{"formula": "Ga3PSb2", "sg": "I-4m2, #119", "xc": "PET-OMat-S (machine-learned potential)", "V/N [A^3/atom]": 26.8}
{"formula": "LiMgPt4", "sg": "P-6, #174", "xc": "MACE-MPA-0 (machine-learned potential)", "V/N [A^3/atom]": 15.2}
{"formula": "CsLaBi2O7", "sg": "P4/mmm", "xc": "r2SCAN meta-GGA", "V/N [A^3/atom]": 17.5}
{"formula": "Ge6Si5C", "sg": "P3m1", "case": "at 20 GPa", "xc": "DFT (PBEsol)", "V/N [A^3/atom]": 16.7}
{"formula": "PbGe4", "sg": "I-4m2, #119", "case": "(001) biaxial strain, ε = +2.4%", "xc": "optB88-vdW", "V/N [A^3/atom]": 28.9}
{"formula": "diplatinum silicide", "sg": "I4/mmm, #139", "observed": "volume = 15.49 Å³/atom (diffraction)", "xc": "DFT-LDA", "V/N [A^3/atom]": 15.0}
{"formula": "TiMoN2", "sg": "P-6, #174", "case": "under uniaxial strain of +1% in the [11-20] direction", "xc": "r2SCAN meta-GGA", "V/N [A^3/atom]": 10.6}
{"formula": "ordered InP0.5As0.5", "sg": "P3m1, #156", "xc": "DFT (PBEsol)", "V/N [A^3/atom]": 26.6}
{"formula": "CoAl", "sg": "R-3m", "case": "+0.75% uniaxial strain along [11-20]", "xc": "DFT (PBEsol)", "V/N [A^3/atom]": 12.0}
{"formula": "PtNiSi", "sg": "F-43m, #216", "xc": "r2SCAN meta-GGA", "V/N [A^3/atom]": 14.4}
{"formula": "HfTiNi2Si4", "sg": "Pm, #6", "case": "under uniaxial strain of +1% in the [100] direction", "xc": "MACE-MPA-0 (machine-learned potential)", "V/N [A^3/atom]": 14.3}
{"formula": "rutile hafnium oxide", "sg": "P4_2/mnm, #136", "observed": "HfO2 (P21/c): volume = 11.53 Å³/atom (diffraction)", "xc": "DFT (PBE)", "V/N [A^3/atom]": 12.8}
{"formula": "ordered In0.75Al0.25N", "sg": "Pm, #6", "xc": "r2SCAN meta-GGA", "V/N [A^3/atom]": 14.2}
{"formula": "ScYAl2O6", "sg": "P-3m1, #164", "case": "P = 10 GPa", "xc": "DFT-LDA", "V/N [A^3/atom]": 10.2}
{"formula": "ordered Si0.5Ge0.5O2", "sg": "I4_1md, #109", "xc": "MACE-MPA-0 (machine-learned potential)", "V/N [A^3/atom]": 8.9}
{"formula": "TmHg", "sg": "Pm-3m, #221", "observed": "volume = 23.96 Å³/atom (diffraction)", "xc": "PET-OMat-S (machine-learned potential)", "V/N [A^3/atom]": 24.8}
{"formula": "SnGe3", "sg": "P-4m2", "case": "+1% biaxial strain in the (100) plane", "xc": "DFT-LDA", "V/N [A^3/atom]": 24.9}
{"formula": "ordered Hf0.5Ti0.5N", "sg": "C2/m, #12", "case": "(001) biaxial strain, ε = +2.4%", "xc": "r2SCAN meta-GGA", "V/N [A^3/atom]": 11.0}
{"formula": "stannite Cu2HgGeS4", "sg": "I-42m", "case": "+0.75% biaxial strain in the (001) plane", "observed": "unstrained Cu2HgGeS4 (I-42m): volume = 19.84 Å³/atom (diffraction)", "xc": "SevenNet-0+D3(BJ) (machine-learned potential)", "V/N [A^3/atom]": 19.7}
{"formula": "orthorhombic molybdenum digermanide", "case": "under uniaxial strain of +2% in the [001] direction", "observed": "unstrained MoGe2 (Pnma): volume = 15.65 Å³/atom (diffraction)", "xc": "r2SCAN meta-GGA", "V/N [A^3/atom]": 15.9}
{"formula": "TbCo6Ge6", "sg": "P6/mmm", "xc": "DFT (PBE)", "V/N [A^3/atom]": 13.6}
{"formula": "Cs2AgSbI6", "sg": "P4/mmm", "case": "at 6 GPa", "xc": "PBE+D3(BJ)", "V/N [A^3/atom]": 36.1}
{"formula": "TiHfSi", "sg": "P6_3/mmc, #194", "xc": "DFT (PBE)", "V/N [A^3/atom]": 16.8}
{"formula": "Mg2AsI", "sg": "R3m", "xc": "r2SCAN+D3(BJ)", "V/N [A^3/atom]": 31.1}
{"formula": "layered α-lithium aluminate", "case": "(0001) biaxial strain, ε = +0.5%", "observed": "unstrained LiAlO2 (P41212): volume = 10.52 Å³/atom (diffraction)", "xc": "rigid-ion Morse (force field)", "V/N [A^3/atom]": 8.0}
{"formula": "In2AsSb", "sg": "P-4m2", "xc": "r2SCAN meta-GGA", "V/N [A^3/atom]": 31.8}
{"formula": "ordered Sc0.8In0.2N", "sg": "C2/m, #12", "case": "(001) biaxial strain, ε = +1%", "xc": "DFT (PBEsol)", "V/N [A^3/atom]": 11.6}
{"formula": "In5GaN6", "sg": "Cm, #8", "xc": "DFT (PBE)", "V/N [A^3/atom]": 15.7}
{"formula": "CdIn2S4", "sg": "Ama2", "observed": "CdIn2S4 (Fd-3m): volume = 22.48 Å³/atom (diffraction)", "xc": "DFT (PBEsol)", "V/N [A^3/atom]": 25.2}
{"formula": "GeHf5N8", "sg": "F-43m", "xc": "MACE-MPA-0 (machine-learned potential)", "V/N [A^3/atom]": 12.7}
{"formula": "Pd2Ni2SiGe3", "sg": "Pm, #6", "case": "(001) biaxial strain, ε = -2%", "xc": "SevenNet-0 (machine-learned potential)", "V/N [A^3/atom]": 14.6}
{"formula": "PdNi3Ge2Si2", "sg": "Pm, #6", "case": "P = 2.5 GPa", "xc": "DFT (PBEsol)", "V/N [A^3/atom]": 13.0}